Simulation summary

1. double perovskite Ba<sub>2</sub>DySbO<sub>6</sub>: MACE-MPA-0 (machine-learned potential) volume per atom 15.4 Å³ per atom; vs lab value: volume = 14.98 Å³/atom (diffraction)
2. Fe<sub>3</sub>Cu<sub>2</sub> (space group No. 166): EAM (force field) (remark: not the ground state) volume per atom 11.9 Å³ per atom
3. Ag3TeSe4 (space group Cmmm), +0.5% uniaxial strain along [001]: PET-OMat-S (machine-learned potential) (remark: doubtful: the cells may differ in a second way, such as a distortion that only some of them made, so their differences needn't come from the stated change) volume per atom 23.0 Å³ per atom
4. TiTaCo (space group No. 69): PET-MAD-S 1.6 (machine-learned potential) volume per atom 14.9 Å³ per atom
5. YbNi<sub>2</sub>As<sub>2</sub> (space group No. 139), +1% biaxial strain in the (100) plane: DFT (PBEsol) volume per atom 15.7 Å³ per atom
6. AuZnInSe<sub>3</sub> (space group No. 9), P1 order with 71% unlike pairs: DFT (PBEsol) volume per atom 25.4 Å³ per atom
7. Sr3Bi2Te6 (space group R-3m): MACE-MPA-0+D3(BJ) (machine-learned potential) volume per atom 35.2 Å³ per atom
8. CrNi<sub>2</sub>Al<sub>3</sub> (space group No. 123): DFT (PBEsol) (remark: not the ground state) volume per atom 12.2 Å³ per atom
9. CuSn<sub>2</sub>Sb<sub>3</sub> (space group No. 9): PET-OMat-S (machine-learned potential) volume per atom 32.8 Å³ per atom
10. cubic NaTaO<sub>3</sub>: MACE-MPA-0+D3(BJ) (machine-learned potential) volume per atom 12.5 Å³ per atom; vs lab value: volume = 12.15 Å³/atom (diffraction)
11. Cs<sub>2</sub>PdF<sub>6</sub> (space group No. 225): vdW-DF volume per atom 20.5 Å³ per atom; vs lab value: volume = 20.25 Å³/atom (diffraction)
12. CsKUBr6 (space group F-43m): LDA+U volume per atom 33.3 Å³ per atom
13. YRu<sub>2</sub>GeSi (space group No. 107): DFT (PBEsol) volume per atom 16.8 Å³ per atom
14. LaTaN2O (space group P4mm): BEEF-vdW volume per atom 14.0 Å³ per atom
15. NaIn4I5 (space group R-3m), +1.2% biaxial strain in the (0001) plane: DFT (PBEsol) volume per atom 38.5 Å³ per atom
16. Cr3Si-type Nb<sub>3</sub>Pt: PET-OMat-S (machine-learned potential) volume per atom 17.6 Å³ per atom; vs lab value: volume = 17.16 Å³/atom (diffraction)